First-principles data

- PdCoSi (space group Amm2): PBEsol crystallographic density Dx 8.523 g cm⁻³, ⟨dNN⟩ 2.309 Å, lattice constant a 3.452 Å, length of lattice vector b 10.93 Å, lattice constant c 5.993 Å, mean first-shell distance at the Co site 2.577 Å
- Hf3Ru2N5 (space group Immm): PBE crystallographic density Dx 12.05 g cm⁻³, ⟨dNN⟩ 2.179 Å, lattice constant a 3.198 Å, length of lattice vector b 4.430 Å, lattice constant c 15.71 Å, average Ru-site bond length (6 nearest neighbors) 2.258 Å
- Mg3Cu5O8 (space group Pm): PBE crystallographic density Dx 4.528 g cm⁻³, ⟨dNN⟩ 1.955 Å, lattice constant a 7.554 Å, length of lattice vector b 3.276 Å, lattice constant c 7.693 Å, interaxial angle β in the conventional cell 92.59 degrees
- In2PAs (space group P-4m2): PBEsol crystallographic density Dx 5.202 g cm⁻³, ⟨dNN⟩ 2.577 Å
- beta-tin nitride (space group P63/m): PBEsol crystallographic density Dx 5.904 g cm⁻³, ⟨dNN⟩ 2.029 Å, lattice constant a 8.829 Å, lattice constant c 3.434 Å, shortest distance between tin and a neighbouring atom 2.024 Å [observed: Sn3N4 (γ, spinel, Fd-3m): density = 7.42 g/cm³]
- AuGaCl4 (space group C2/m): PBE+D3(BJ) crystallographic density Dx 4.796 g cm⁻³, ⟨dNN⟩ 2.435 Å, lattice constant a 11.68 Å, length of lattice vector b 3.560 Å, lattice constant c 6.960 Å, interaxial angle β in the conventional cell 102.3 degrees
- CaRhO2S (space group P4/mmm): PBE crystallographic density Dx 4.522 g cm⁻³, ⟨dNN⟩ 2.225 Å, lattice constant a 3.922 Å, lattice constant c 4.942 Å, average Rh-site bond length (4 nearest neighbors) 1.961 Å
- BaSn2S3 (space group Cmcm): PBEsol crystallographic density Dx 4.477 g cm⁻³, ⟨dNN⟩ 2.781 Å, lattice constant a 10.47 Å, length of lattice vector b 11.10 Å, lattice constant c 6.010 Å, average Sn-site bond length (4 nearest neighbors) 2.813 Å [observed: BaSn2S3 (monoclinic): density = 4.88 g/cm³ (calculated from X-ray cell)]
- beta-PtZr: PBEsol crystallographic density Dx 13.09 g cm⁻³, ⟨dNN⟩ 2.868 Å, lattice constant a 3.311 Å, average Pt-site bond length (8 nearest neighbors) 2.868 Å [observed: a = 3.31 Å (diffraction)]
- ZnS (zinc sulphide) (space group P6222): PBEsol crystallographic density Dx 4.661 g cm⁻³, ⟨dNN⟩ 2.356 Å, lattice constant a 3.743 Å, lattice constant c 8.586 Å, average S-site bond length (4 nearest neighbors) 2.356 Å [observed: ZnS (α (hexagonal), P63mc): density = 4.09 g/cm³ (theoretical density)]
- TiCu (space group R-3m): PBEsol crystallographic density Dx 6.687 g cm⁻³, ⟨dNN⟩ 2.660 Å, lattice constant a 2.660 Å, lattice constant c 13.55 Å, average Ti-site bond length (12 nearest neighbors) 2.695 Å [observed: TiCu (amorphous): density = 6.25 g/cm³]
- SiPCl (space group Ima2): PBE+D3(BJ) crystallographic density Dx 2.109 g cm⁻³, ⟨dNN⟩ 2.200 Å, lattice constant a 5.613 Å, length of lattice vector b 4.955 Å, lattice constant c 10.70 Å, average Cl-site bond length (2 nearest neighbors) 2.315 Å
- HfNbCN (space group P4/mmm): PBEsol crystallographic density Dx 10.97 g cm⁻³, ⟨dNN⟩ 2.224 Å, lattice constant a 3.182 Å, lattice constant c 4.447 Å, average Hf-site bond length (6 nearest neighbors) 2.241 Å
- ZrHfInC (space group P-6m2): r²SCAN crystallographic density Dx 9.160 g cm⁻³, ⟨dNN⟩ 2.496 Å, lattice constant a 3.336 Å, lattice constant c 14.92 Å, average Hf-site bond length (3 nearest neighbors) 2.259 Å
- TaSiGe2 (space group P-4m2): PBEsol crystallographic density Dx 6.404 g cm⁻³, ⟨dNN⟩ 2.438 Å, lattice constant a 3.886 Å, lattice constant c 6.085 Å, average Ta-site bond length (4 nearest neighbors) 2.530 Å
- Sn2SSe (space group Pmm2): PBE crystallographic density Dx 5.402 g cm⁻³, ⟨dNN⟩ 2.848 Å, lattice constant a 4.186 Å, length of lattice vector b 5.962 Å, lattice constant c 4.292 Å, average Sn-site bond length (6 nearest neighbors) 2.998 Å
- Nb2MnFe (space group P4/mmm): PBEsol crystallographic density Dx 8.891 g cm⁻³, ⟨dNN⟩ 2.619 Å, lattice constant a 3.031 Å, lattice constant c 6.029 Å, average Nb-site bond length (8 nearest neighbors) 2.620 Å
- GeZr2O6 (space group C222): PBE crystallographic density Dx 2.861 g cm⁻³, ⟨dNN⟩ 1.853 Å
- NaInCl4 (space group P3m1): PBE+D3(BJ) crystallographic density Dx 3.180 g cm⁻³, ⟨dNN⟩ 2.663 Å, lattice constant a 4.425 Å, lattice constant c 8.609 Å, mean first-shell distance at the Cl site 2.891 Å
- CoPtSi2 (space group P21): PBE crystallographic density Dx 10.03 g cm⁻³, ⟨dNN⟩ 2.365 Å, lattice constant a 4.583 Å, length of lattice vector b 4.676 Å, lattice constant c 4.795 Å, interaxial angle β in the conventional cell 91.47 degrees
- KPCO (space group R3m): PBEsol crystallographic density Dx 1.539 g cm⁻³, ⟨dNN⟩ 1.728 Å, lattice constant a 4.793 Å, mean first-shell distance at the P site 1.600 Å
- LaBiAl2O6 (space group P4/mmm): PBE crystallographic density Dx 7.521 g cm⁻³, ⟨dNN⟩ 2.056 Å, lattice constant a 3.804 Å, lattice constant c 7.597 Å, average Bi-site bond length (12 nearest neighbors) 2.690 Å
- Sr2ZrTiO6 (space group Fm-3m): PBE crystallographic density Dx 5.108 g cm⁻³, ⟨dNN⟩ 2.161 Å, lattice constant a 8.111 Å, average Sr-site bond length (12 nearest neighbors) 2.868 Å
- GaIn3O6 (space group R3): PBEsol crystallographic density Dx 7.092 g cm⁻³, ⟨dNN⟩ 2.050 Å, lattice constant a 5.393 Å, lattice constant c 14.23 Å, average In-site bond length (6 nearest neighbors) 2.193 Å